{"compound": "tetragonal Yb-Au compound YbAu2", "space_group": "I4/mmm", "method": "r2SCAN", "volume [Å³/atom]": 20.8, "measured": "volume 19.54 Å³/atom (diffraction)"}